Computed values

At the vdW-DF-C09 level, a 2D form of Ga3Se2S in Cm (2 layers) shows a calculated Eg of 1.65 eV.
At the LDA level, N replacing O (N_O) (site 3 of 3) in SbPO5 in C2/c (1 in 20) shows a total magnetic moment per cell of 1 μB and a maximum atom-resolved spin moment of 0.463 μB.
Experiment gives SnS (Pnma) a band gap of 1.05 eV (alpha-SnS, orthorhombic Pnma). At the HSE level, SnS in Pnma shows a calculated Eg of 1.02 eV.
According to revTPSS, the (010) face of marcasite-type OsP2 (17.7 Å film) has a surface energy per unit area of 2.04 J m-2.
At the PET-OMAD-S (machine-learned potential) level, ZrTi2C in P63/mmc shows a heat of formation of -0.51 eV per atom.
At the r²SCAN+D3(BJ) level, Bi replacing Se (Bi_Se) (next to 3 Nb) in WNbSe4 in P-6m2 (6.25% Bi) shows a lattice parameter a of 3.339 Å, a lattice constant c of 13.38 Å, a mean distance between the dopant and its 3 nearest neighbours of 3.010 Å and a change in cell volume per atom of 1.307 %.
At the PET-MAD-S 1.6 (machine-learned potential) level, Nb3TaAsP3 in Cm (remark: without LO-TO splitting) shows a highest phonon wavenumber at q = 0 (without LO–TO splitting) of 378 cm^-1.
According to GGA-PBE, CuNi in P-6m2 has a heat of formation of 0.03 eV per atom.
At the PET-OMat-S (machine-learned potential) level, Ga4Ni3 in C2/m (remark: without LO-TO splitting) shows a highest phonon wavenumber at q = 0 (without LO–TO splitting) of 272 cm^-1.
According to HSE, ordered In0.5Ga0.5Te in Pm has a calculated Eg (direct) of 0.786 eV.
According to HSE06@PBE, a neutral N vacancy (next to 2 Si) in Hf3Si3N8 in R3 (28-atom cell) (remark: doubtful) has a calculated maximum bandgap in the neighbourhood of the Fermi energy of 0.934 eV.
According to GGA-PBEsol, Ge replacing Al (Ge_Al) (next to 6 Al and 4 Pt) in Al6CuPt2 in P-3m1 (4.17% Ge) has a density of electronic states g(E) within roughly 0.4 eV on either side of the Fermi level of 0.329 states/eV per atom.
In experiments on WS2 (R3m), the electron affinity is 3.62 eV (film, 1 layer, inverse photoemission with UPS). At the optB88-vdW level, a 2D form of WS2 in P63/mmc (3 layers) shows an electron affinity χ of 4.22 eV.
According to PET-OMat-S (machine-learned potential), ordered InP0.5Sb0.5 in R3m has a heat of formation of -0.12 eV per atom.
At the GGA-PBE level, InP3O9 in Cc shows an average nearest-neighbor distance around In (CN = 6) of 2.157 Å.
At the GGA-PBEsol level, the (010) face of NiPdGe2 in Pmc21 (12.0 Å film) shows a surface energy per unit area of 1.68 J m-2.
At the GGA-PBEsol level, WMoSi4 in P4/mmm shows a density of electronic states g(E) within roughly 0.4 eV on either side of the Fermi level of 0.130 states/eV per atom.
According to LDA, the (11-20) surface of TiSnSe in P3m1 (6.7 Å film) (remark: doubtful: it includes the strain energy of another functional's geometry) has a surface energy per unit area of 0.94 J m-2.
In experiments on GaS (P63/mmc), the ionisation energy is 6.5 eV. At the PBE+D3 level, a 2D form of GaS in P63mc (1 layer) shows an E_vac − E_VBM of 6.31 eV.
At the r²SCAN level, the (110) surface of Li2ClF in P4/mmm (11.8 Å film) shows an E_vac − E_VBM of 7.81 eV.
According to GGA-PBEsol, PtFeSi4 in R-3m (remark: doubtful) has a lattice constant c of 20.38 Å.
According to MACE-MPA-0+D3(BJ) (machine-learned potential), the neutral Se self-interstitial (Se_i) in ordered InSe0.5S0.5 in P-6m2 (under +0.8% of biaxial strain in the (0001) plane, 32-atom cell, from the pure elements) has an energy of formation of 1.31 eV.
According to MACE-MPA-0+D3(BJ) (machine-learned potential), the (10-10) surface of SnPb2Si3Ge6 in P31m (12.4 Å film) has a surface energy per unit area of 0.69 J m-2.
According to GGA-PBE, ordered Sn0.25Si0.25Ge0.5 in P3m1 has a V/N of 25.8 Å³/atom.